Computed values

crystal	symmetry	method	result	observed
cubic boron arsenide	-	r²SCANh	maximum Gamma-point phonon wavenumber with the LO-TO correction 713 cm-1; νLO(Γ) 713 cm-1	zone-centre LO phonon 714 cm⁻¹ (zinc blende, Raman scattering)
BaV2O6·H2O	No. 19	vdW-DF2	theoretical VBM–CBM gap 2.90 eV	-
ytterbium titanate (Yb2Ti2O7)	No. 227	HSEsol	spin moment of ytterbium 0.97 μ_B	ordered moment 0.95 μB (for Yb, at 0.06 K, by neutron diffraction, on a powder)
calcium fluoride phosphate (Ca5(PO4)3F)	No. 176	RPBE	isotropic shear modulus 35.3 GPa; effective isotropic Young modulus Y 90.2 GPa; isotropic Poisson ratio ν 0.278; elastic tensor component C11 107 GPa; elastic tensor component C12 26.6 GPa; elastic tensor component C13 55.9 GPa	shear modulus 46.4 GPa (fluorapatite, mineral, ultrasonic), Young's modulus 120 GPa (single crystal), Poisson's ratio 0.27 (fluorapatite, isotropic polycrystal average), C11 139 GPa (apatite), C12 46 GPa (fluorapatite, 298 K), C13 57.5 GPa (fluorapatite, sonic velocity)